Simulation summary

formula, space group, case, method, remark, result, experiment
w-BN, P63mc, "(10-10) surface, 11.0 Å film", RPBE, -, CBM depth below vacuum 2.47 eV, "BN (cubic, F-43m): electron affinity -0.3 eV"
ordered Mg0.5Zn0.5O(11-20) slab, "P3m1, no. 156", 8.2 Å thick film, PBEsol, -, E_vac − E_VBM 5.60 eV, -
Hf3CN2, "P-3m1, no. 164", -, PBE, -, atomic volume 12.0 A^3/atom, -
ordered BiSbSe0.5S0.5Te2, -, "V_Te (q = 0) center (site 4 of 4) in a sheet, 20-atom supercell", AM05, doubtful, CBM depth below vacuum 5.03 eV, -
YVAs4, Pmn21, -, PET-OMat-S (machine-learned potential), -, lowest zone-center optical phonon frequency (negative if imaginary) 64.23 cm^-1, -
SrSi2, P4132, "(001) surface, 8.1 Å film", MACE-MPA-0+D3(BJ) (machine-learned potential), -, surface energy per unit area 0.99 J/m2, -
TiCoSi, "Pnma, no. 62", -, LDA, doubtful: it includes the strain energy of another functional's geometry, formation energy -0.89 eV atom⁻¹, -
In3P2As(11-20) slab, "P3m1, no. 156", 4.3 Å thick film, B3LYP, -, CBM depth below vacuum 3.06 eV, -
ordered PtS0.5Se1.5, "Cm, no. 8", -, rev-vdW-DF2, -, atomic volume 20.0 A^3/atom, -
ordered Hf0.75Zr0.25O2, "Pmm2, no. 25", "Si_Hf center (site 2 of 2), 1 out of 6", MACE-MPA-0 (machine-learned potential), -, substitution energy 2.98 eV, -
BiSbS3, "Cm, no. 8", "V_Sb (q = 0) center (5-fold site), 30-atom supercell, elemental reference states", LDA, doubtful: it includes the strain energy of another functional's geometry, formation energy 1.94 eV, -
Cd3HgSeTe3, R3m, "(11-20) surface, 6.8 Å film", PBE, doubtful: it includes the strain energy of another functional's geometry, surface energy per unit area 0.26 J/m2, -
In3P2Sb, P2, "neutral In interstitial, 24-atom cell", r2SCAN, -, max. displacement of host atoms 0.391 Å, -
barium hexafluorostannate, "R-3, no. 148", -, PET-OMat-S (machine-learned potential), -, atomic volume 15.8 A^3/atom, -
PbSnSe3, -, 2D sheet, SCAN, -, calculated Eg 0.00 eV, -
triarsenic acid, "P-1, no. 2", "V_H (q = 0) center (site 1 of 3), 36-atom supercell, elemental reference states", rev-vdW-DF2, -, formation energy 3.14 eV, -
Al6SbP2As3(10-10) slab, "P31m, no. 157", 6.0 Å thick film, HSE06@PBE, -, calculated Eg 1.52 eV, -
NaTaO3, R-3, -, HSE06@PBE, -, calculated Eg 6.59 eV, "NaTaO3 (perovskite, Pnma): band gap 4.0 eV (powder, diffuse reflectance)"
ZrNb, P21/m, "(001) surface, 17.0 Å film", SevenNet-l3i5 (machine-learned potential), -, surface energy per unit area 1.54 J/m2, -
rock-salt ZrN, Fm-3m, "S substituting for N, 1 in 16", r2SCAN, -, N(E) within ~0.4 eV of EF 0.321 states/eV per atom, -
Ru2GaBi, "P2_1, no. 4", -, PBE, -, calculated Eg 0.00 eV, -
HfTa2C3(10-10) slab, "P-3m1, no. 164", 5.5 Å thick film, PBE, -, surface energy per unit area 3.68 J/m2, -
Bi2O2Se, I4/mmm, -, PBE, -, calculated Eg 0.40 eV, -
ZrSnSSe3, -, sheet, LDA, -, formation energy -0.78 eV atom⁻¹, -